Al2BCuN8Si3Zn [Pc, no. 7]; HSE06; calculated direct band gap 4.32 eV; D_calc 4.29 g/cm³; signed distance to the hull of all other phases (positive above) 106 meV per atom
GaN4VZn2 [Pbca, no. 61]; HSE06; calculated direct band gap 3.08 eV; calculated SOC-corrected band gap 3.02 eV
Cs2LuMg2ScSe6 [P2_1/c, no. 14]; HSE06; calculated direct band gap 3.06 eV; calculated SOC-corrected band gap 2.92 eV
IMg2P [Pna2_1, no. 33]; HSE06; calculated direct band gap 3.06 eV; calculated SOC-corrected band gap 2.99 eV; D_calc 2.83 g/cm³; signed distance to the hull of all other phases (positive above) 138 meV per atom
BiO2 [C2/c, no. 15]; HSE06; calculated direct band gap 2.35 eV; D_calc 8.95 g/cm³ [experiment: optical gap 2.0 eV (at an unstated temperature)]
monticellite (CaMgO4Si); PBE0; calculated direct band gap 7.26 eV; D_calc 3.05 g/cm³ [experiment: density 3.116 g/cm³ (monticellite (olivine), single crystal, 298 K)]
scheelite-type EuO4W; HSE06; calculated direct band gap 1.66 eV
Ge2SeTe [R3m, no. 160]; HSE06; calculated direct band gap 1.01 eV; calculated SOC-corrected band gap 0.35 eV
MgO6TeTi [P4_2nm, no. 102]; PBE0; calculated direct band gap 4.47 eV; calculated SOC-corrected band gap 4.47 eV; D_calc 5.10 g/cm³
LiTl2In3F12 [P21/c]; HSE06; calculated direct band gap 5.14 eV; calculated SOC-corrected band gap 5.04 eV
Dy2O3 [R-3m, no. 166]; HSE06 (remark: 4f levels left out); calculated direct band gap 4.91 eV [experiment: Dy2O3 (Ia-3): band gap 4.9 eV (optical edge)]
Fe2H10Mg2Mn [P1, no. 1]; HSE06; calculated direct band gap 3.30 eV